With DFT (PBEsol), we obtain for Pd5Be4P (space group P4/mmm) a volume of 12.5 Å³ per atom. Calculations on Mg₉Zn₂GaSe₁₂ (space group Cm) with HSEsol yield a computed band gap of 1.25 eV. With r2SCAN meta-GGA, we obtain for interstitial H in CoNi2 (space group Immm) a change of the cell's net moment with one H atom added of -0.23 μB and a net moment lost on adding one H atom of 0.23 μB. Calculations on YZrAsS (space group P4/nmm) with r2SCAN meta-GGA yield a formation energy of -1.75 eV per atom. Calculations on CaCu₄Au₃O₁₂ (space group Im3̄) with r2SCAN meta-GGA yield a magnetic moment of 0.03 μB per atom. Calculations on Co₁₅Cr(TeO₃)₈F₁₆ (space group P1) with r2SCAN+U yield a largest atomic moment of 3.16 μB, a magnetisation of 0.01 T and a lead of parallel spins over the best other order of -10 meV per magnetic atom. Calculations on Hf₂N₂Te (space group P4₂/nmc) with r2SCAN meta-GGA yield a bulk modulus of 126 GPa. Calculations on BaSr2RhBO2N (space group P4/nmm) with r2SCAN+rVV10 yield a density of 5.91 g/cm³, a cohesive energy of 5.52 eV/atom and a states at Fermi level of 0.134 per eV per atom. With r2SCAN meta-GGA, we obtain for the (10-13) surface of Mg2Ti3O8 (space group P63mc) a surface energy of 1.13 J/m². Calculations on Pd8B (space group Fm-3m) with r2SCAN meta-GGA yield a volume of 14.3 Å³ per atom. With r2SCAN+rVV10, we obtain for the (110) surface of Pb2PdSn3O12 (space group Cmmm) a surface energy of 1.49 J/m². As measured, Ba2YReO6 (P21/c) has a volume of 14.68 Å³/atom (diffraction). Calculations on Ba₂YReO₆ (space group Fm3̄m) with r2SCAN meta-GGA yield a volume of 14.7 Å³ per atom. With r2SCAN meta-GGA, we obtain for LiTaO₃ (space group Pnna) a magnetic moment of 0.00 μB per atom. Calculations on La5Ta2O12 (space group C2/m) with r2SCAN meta-GGA yield a largest atomic moment of 0.16 μB, a magnetisation of 0.00 T and a lead of parallel spins over the best other order of -9 meV per magnetic atom. Calculations on TiSn6O8 (space group F-43m) with HSE06 hybrid DFT yield a computed least direct gap of 2.46 eV. With r2SCAN+rVV10, we obtain for SrAg2GeSe4 (space group I222) a bulk modulus of 45 GPa. With r2SCAN meta-GGA, we obtain for the KPt₃Ga₂(202̄1) surface (space group P6/mmm) a work function of 3.75 eV. Calculations on Ta₂Cu₂In (space group P4/nmm) with r2SCAN meta-GGA yield a density of 12.28 g/cm³, an energy above competing phases of 155 meV/atom, a cohesive energy of 5.09 eV/atom and a states at Fermi level of 0.63 per eV per atom. Measurements on CuP2O6 (C2/c) find a volume of 11.86 Å³/atom (diffraction). Calculations on CuP₂O₆ (space group C2/c) with r2SCAN meta-GGA yield a volume of 12.2 Å³ per atom. With r2SCAN+U+rVV10, we obtain for MnCrZrO₇ (space group P3̄) a volume of 12.3 Å³ per atom. With r2SCAN+rVV10, we obtain for In₄SbSe₃ (space group I4/mmm) an elongation of the equilibrium shape of 1.01, a flatness of the equilibrium shape of 1, a share of the equilibrium shape on its main form of face of 54 %, a mean surface energy of the equilibrium shape of 0.44 J/m², a formation energy of a 5 nm particle of -0.387 eV per atom and a sphericity of the equilibrium shape of 0.93. Calculations on Mo5As2P4 (space group P-6m2) with r2SCAN meta-GGA yield a mean surface energy of the equilibrium shape of 1.14 J/m², a share of the equilibrium shape on its main form of face of 61 %, a flatness of the equilibrium shape of 3.18, an elongation of the equilibrium shape of 1, a sphericity of the equilibrium shape of 0.74 and a formation energy of a 5 nm particle of -0.376 eV per atom. Calculations on NaSc₃O₅ (space group C2/m) with r2SCAN+rVV10 yield a density of 3.46 g/cm³ and a cohesive energy of 6.58 eV/atom. Calculations on the AgCuO₂(201̄) surface (space group C2/m) (slab: large) with r2SCAN meta-GGA yield an adsorption energy of F by r2SCAN of 0.88 eV.